{"formula": "KLiWO4", "sg": "I-4", "xc": "LDA+U", "theoretical band gap [eV]": 4.7}
{"formula": "elemental nitrogen", "sg": "R-3c", "xc": "evGW0@r²SCAN", "remark": "doubtful: the pseudopotential, basis or grid may have caused an error", "theoretical band gap [eV]": 14.5, "experiment": "N2 (Pa-3): optical gap 8.5 eV (film, 6 K, VUV absorption)"}